Calculated properties

Q: What does SevenNet-l3i5 (machine-learned potential) give for Sr2GaTaO6 (strontium gallium tantalate) (No. 87)?
A: The average volume per atom is 12.7 Å3/atom.
Measurements on it find a volume of 12.27 Å³/atom (298 K, diffraction).

Q: What does PBEsol give for Li2GeF6 (lithium hexafluorogermanate) (No. 146)?
A: The average volume per atom is 10.8 Å3/atom.
Experiment gives Li2GeF6 (P321) a volume of 10.48 Å³/atom (diffraction).

Task: estimate the PBEsol result for Ca4Au3Sb (No. 139).
Answer: average volume per atom 23.9 Å3/atom

Q: What does r2SCAN give for PoSe3 (No. 229) (+1.5% biaxial strain parallel to (001))?
A: The average volume per atom is 26.5 Å3/atom.

Q: What does PET-OMat-S (machine-learned potential) give for Ag3LaGa2O6 (No. 12) (+2% uniaxial deformation along [100])?
A: The average volume per atom is 14.7 Å3/atom.

Q: What does SevenNet-l3i5 (machine-learned potential) give for NbCuCo (No. 194) (remark: doubtful: it relaxed to a cell whose proportions differ from the given one's by over 8%)?
A: The average volume per atom is 13.7 Å3/atom.

Q: What does MACE-MPA-0 (machine-learned potential) give for Rb2LiCrI6 (No. 164)?
A: The average volume per atom is 40.3 Å3/atom.

Q: What does rVV10 give for C18H16Cl2N4Pd (No. 2) (at 1 GPa)?
A: The average volume per atom is 9.7 Å3/atom.
Experimentally, C18H16Cl2N4Pd (P-1) at ambient pressure has a volume of 10.46 Å³/atom (100 K, diffraction).